DFT results

Calculations on tetragonal PbLaV2O5 (space group #123) with PBEsol yield an average volume per atom of 12.5 Å3/atom.

Calculations on orthorhombic Ca2SnO4 (space group #55) (-1.5% uniaxial strain along [001], other dimensions held) with PBE+D3 yield a strain-induced change in total energy of 2.364 meV per atom and an applied uniaxial stress (σ > 0 for tension) of -3.796 GPa.

With PBEsol, we obtain for rhombohedral CsHgAs3O6 (space group #146) a lowest q = 0 optical phonon frequency ν_opt (minus sign if imaginary) of 45.76 cm^-1, an average electronic part of the relative permittivity of 4.550 and an orientationally averaged refractive index in the long-wavelength limit of 2.133.

Calculations on damiaoite (PtIn2) with r²SCAN yield an average volume per atom of 22.0 Å3/atom. In the lab, it shows a volume of 21.48 Å³/atom (diffraction).